Computed values

At the PBE+U level, CaMnP₂O₇ in P-1 shows an a-axis length of 6.615 angstrom, a unit-cell parameter b of 6.671 angstrom and a c of 6.828 angstrom. Measurements on it find a = 6.562, b = 6.604, c = 6.61 Å (X-ray diffraction, on the paper's own axes).
At the PBE+D3(BJ) level, 1T-TiSe₂ (at 1 GPa) shows an a-axis length of 3.463 angstrom, a c of 5.793 angstrom, a mass density of 5.681 g/cm3, a mean NN distance of 2.534 angstrom, a minimum first-shell distance around Ti of 2.534 angstrom and a first-shell Ti bond distance (max.) of 2.534 angstrom. Experiment gives TiSe2 (CdI2 type, P-3m1) at ambient pressure a = 3.535 Å. Experiment gives TiSe2 (hexagonal, P-3m1) at ambient pressure a density of 5.26 g/cm³.
At the PBEsol level, CoPt₃Ni₄Si₈ in Cm (-1% uniaxial strain along [001]) shows an a-axis length of 10.53 angstrom, a unit-cell parameter b of 6.868 angstrom, a c of 5.706 angstrom, a mass density of 8.885 g/cm3, a mean NN distance of 2.299 angstrom and a minimum first-shell distance around Pt of 2.401 angstrom.
According to PBEsol, Al6N5P in P3m1 (+1% biaxial strain in the (0001) plane) has an a-axis length of 3.236 angstrom, a c of 15.75 angstrom, a mass density of 3.056 g/cm3, a mean NN distance of 1.934 angstrom, a minimum first-shell distance around Al of 1.904 angstrom and a first-shell Al bond distance (max.) of 1.943 angstrom.
According to r2SCAN, InCuO in C2/c has an a-axis length of 6.915 angstrom, a unit-cell parameter b of 6.446 angstrom, a c of 10.07 angstrom, a mass density of 5.941 g/cm3, a mean NN distance of 2.002 angstrom and a β (conventional cell) of 104.5 degrees.
According to PBE, YNb₃C₃ in P-6m2 (-1.5% biaxial strain in the (0001) plane) has an a-axis length of 3.424 angstrom, a c of 11.04 angstrom, a mass density of 5.982 g/cm3, a mean NN distance of 2.114 angstrom, a minimum first-shell distance around Nb of 1.977 angstrom and a first-shell Nb bond distance (max.) of 2.396 angstrom.
According to PBE, Mn3O4 in I41/amd (remark: not the ground state) has an a-axis length of 5.826 angstrom, a c of 9.614 angstrom, a mass density of 4.658 g/cm3, a mean NN distance of 1.965 angstrom, a minimum first-shell distance around O of 1.953 angstrom and a first-shell O bond distance (max.) of 2.037 angstrom. When it is measured, a = 5.76, c = 9.41 Å (hausmannite) and the density is 4.83 g/cm³.
According to r2SCAN, HfNbO4 in R-3m (+1.2% uniaxial strain along [0001]) has an a-axis length of 3.510 angstrom, a c of 17.69 angstrom, a mass density of 8.849 g/cm3, a mean NN distance of 2.160 angstrom, a minimum first-shell distance around Hf of 2.163 angstrom and a first-shell Hf bond distance (max.) of 2.212 angstrom.
At the r2SCAN level, Ga₃Al₄NAs₆ in R3m shows an a-axis length of 3.898 angstrom, a c of 66.98 angstrom, a mass density of 4.412 g/cm3 and a mean NN distance of 2.340 angstrom.
According to LDA, Pb₂Ge₂Se₃Te₃ in Cm has an a-axis length of 18.80 angstrom, a unit-cell parameter b of 4.056 angstrom, a c of 7.094 angstrom, a mass density of 7.445 g/cm3, a mean NN distance of 2.747 angstrom and a β (conventional cell) of 103.4 degrees.
According to PBEsol, RuCo₃Si₈ in Cmmm has an a-axis length of 7.577 angstrom, a unit-cell parameter b of 10.94 angstrom, a c of 3.782 angstrom, a mass density of 5.322 g/cm3, a mean NN distance of 2.305 angstrom and a minimum first-shell distance around Ru of 2.407 angstrom.
At the LDA level, Hf₂ZrTiS₈ in P-42m (at 2.5 GPa) shows an a-axis length of 6.040 angstrom, a c of 6.093 angstrom, a mass density of 5.622 g/cm3, a mean NN distance of 2.419 angstrom, a minimum first-shell distance around Zr of 2.545 angstrom and a first-shell Zr bond distance (max.) of 2.721 angstrom.
At the PBE+D3(BJ) level, W₄Se₅Te₃ in Cm (+1.5% uniaxial strain along [001]) shows an a-axis length of 27.06 angstrom, a unit-cell parameter b of 3.353 angstrom, a c of 5.887 angstrom, a mass density of 9.600 g/cm3, a mean NN distance of 2.585 angstrom and a minimum first-shell distance around Te of 2.716 angstrom.
According to r2SCAN, AgAu2Sn in Pmm2 (+3.6% uniaxial strain along [010]) has an a-axis length of 4.778 angstrom, a unit-cell parameter b of 6.106 angstrom, a mass density of 13.51 g/cm3, a mean NN distance of 2.917 angstrom, a minimum first-shell distance around Ag of 2.906 angstrom and a first-shell Ag bond distance (max.) of 3.071 angstrom.
According to PBEsol, HgZnOSe in P3m1 has an a-axis length of 3.577 angstrom, a c of 6.790 angstrom, a mass density of 7.966 g/cm3 and a mean NN distance of 2.234 angstrom.
According to PBE, CuMnSb in I-4m2 (+2% biaxial strain in the (001) plane) has an a-axis length of 4.407 angstrom, a c of 5.924 angstrom, a mass density of 6.934 g/cm3, a mean NN distance of 2.655 angstrom, a minimum first-shell distance around Sb of 2.655 angstrom and a first-shell Sb bond distance (max.) of 2.655 angstrom.